First-principles data

According to r²SCAN+rVV10, Ga4GeSb2Se (I-42m) has an elastic shear modulus of 35 GPa and a modulus of elasticity in tension of 87 GPa.
According to r2SCAN, trigonal C2In2Nb3Zr (P3m1, trigonal) has an electron–phonon coupling constant times mean square phonon energy (r2SCAN, including any spin–orbit correction) of 339 meV² and an electron-phonon-coupling-weighted log-average phonon energy of 22.9 meV.
At the r2SCAN level, the (20-21) surface of hexagonal LiSn4 (P-6m2, hexagonal) shows a γ_surf of 0.3 J/m².
According to r²SCAN+D4, trigonal Nb3I8 (triniobium octaiodide) (P3m1, trigonal) has an atomic volume of 34 Å³/atom. As measured, Nb3I8 (R-3m) has a volume of 31.62 Å³/atom (diffraction).
At the G0W0 from r²SCAN level, trigonal LiS2Sc (P3m1, trigonal) shows a computed lowest direct energy gap at the G0W0 level including spin–orbit interaction of 4.45 eV and a computed direct QP gap minus fundamental QP gap (G_0W_0, SOC included) of 0.83 eV.
At the MPB, on r²SCAN with the gap of G0W0 from r²SCAN level, Hf6Sn3SiO20 (P2/c) (gap: G0W0) shows a minimum wavelength for anomalous GVD in a waveguide of 506 nm.
According to r2SCAN, orthorhombic CdTe3TlY (Cmcm, orthorhombic) has a net magnetic moment μ of 0.0 μ_B/atom.
At the r²SCAN, from the optical spectrum level, hexagonal KMo3Se3 (P6_3/m, hexagonal) shows a plasma frequency of the Drude term of 1.74 eV.